First-principles data

Al₂Rh (C2/m, No. 12) by DFT-PBEsol → calculated E_gap 0.00 eV
TaGe (I4₁/amd, No. 141) by DFT-PBEsol → calculated E_gap 0.00 eV
GaS (R-3m, No. 166), applied [1-100]–[0001] shear of +3.38% by HSE06+D3(BJ) → calculated E_gap 2.40 eV [observed: GaS (3-layer polytype, R-3m): band gap = 2.55 eV (film, room-temperature photoluminescence)]
L21 ScCo₂Sn, -1.5% (001) biaxial strain by r2SCAN+rVV10 → calculated E_gap 0.00 eV